## PdNi$_2$P (Cmcm)
r²SCAN results
incompressibility: 202 GPa

## SnS (P2$_1$3)
r2SCAN+rVV10 results
incompressibility: 21 GPa
experiment: SnS (gamma): bulk modulus 86 GPa

## AlGaTeSe (P6$_3$mc)
r2SCAN+D4 results
incompressibility: 26 GPa

## NbLiSiO$_5$ (Pnma)
r²SCAN results
incompressibility: 113 GPa

## Li22Cu7Ge7Te4 (R3m)
r2SCAN+rVV10 results
incompressibility: 47 GPa

## Li2Ni6RhH9 (P-31m)
r²SCAN results
incompressibility: 159 GPa

## TaOBr$_3$ (I4/mmm)
r²SCAN results
incompressibility: 10 GPa

## AgBa$_8$P$_5$ (P2$_1$/m)
r2SCAN+rVV10 results
incompressibility: 28 GPa

## TcTiHf$_2$ (Fm$\bar{3}$m)
GGA-PBEsol results
incompressibility: 148 GPa

## InSc$_3$O$_2$ (Pmmn)
r²SCAN results
incompressibility: 80 GPa

## Ca$_3$N (P$\bar{3}$m1)
GGA-PBEsol results
incompressibility: 32 GPa

## La3Lu5Pd4 (Pmm2)
r²SCAN results
incompressibility: 49 GPa

## LiAl$_3$O$_6$H$_2$ (R3m)
r²SCAN results
incompressibility: 153 GPa

## bixbyite Ti2O3 (Ia-3)
r2SCAN+U results
incompressibility: 198 GPa
experiment: Ti2O3 (α-Al2O3 type, R-3c): bulk modulus 206.44 GPa (296 K, isothermal, Hill average of single-crystal constants, ultrasonic pulse)

## BaLa$_2$ThB$_4$O$_{12}$ (P$\bar{1}$)
r²SCAN results
incompressibility: 94 GPa

## Be$_3$Au$_4$ (P4/mmm)
r²SCAN results
incompressibility: 142 GPa

## IrScSe$_3$ (P2$_1$/c), nonmagnetic calculation
r2SCAN+rVV10 results
incompressibility: 102 GPa

## CuAgCa$_2$O$_4$ (Cmce)
r²SCAN results
incompressibility: 107 GPa

## CuTeSeI (P2$_1$/c)
r2SCAN+rVV10 results
incompressibility: 19 GPa

## MgBaTe$_2$O$_7$ (Ama2)
r2SCAN+rVV10 results
incompressibility: 89 GPa

## Gd$_2$O$_3$ (C2/m)
r²SCAN results
incompressibility: 141 GPa
experiment: Gd2O3 (Ia-3): bulk modulus 125 GPa (powder, equation of state)

## GaGe2Si4As (C2/m)
r²SCAN results
incompressibility: 80 GPa

## Lu5CN4 (P4/nmm)
r²SCAN results
incompressibility: 175 GPa

## scheelite-type MoSrO$_4$ (I4$_1$/a)
r2SCAN+U results
incompressibility: 73 GPa
experiment: bulk modulus 73 GPa

## Be9O6N2 (P63/mmc)
GGA-PBEsol results
incompressibility: 215 GPa

## PdLa$_4$Te$_4$ (P$\bar{4}$3m), nonmagnetic calculation
r²SCAN results
incompressibility: 55 GPa

## Sn$_5$S$_6$ (C2/m)
r2SCAN+rVV10 results
incompressibility: 45 GPa

## Sn$_2$ThO$_6$ (Pca2$_1$)
r²SCAN results
incompressibility: 187 GPa

## Sn$_7$Ti$_6$O$_{26}$ (P2$_1$)
r²SCAN results
incompressibility: 187 GPa

## NiPdS3 (P21/m)
r2SCAN+rVV10 results
incompressibility: 37 GPa

## Co$_2$NiCaO$_6$ (Pnma)
r2SCAN+rVV10 results
incompressibility: 182 GPa

## In3S4 (C2/m)
r²SCAN results
incompressibility: 50 GPa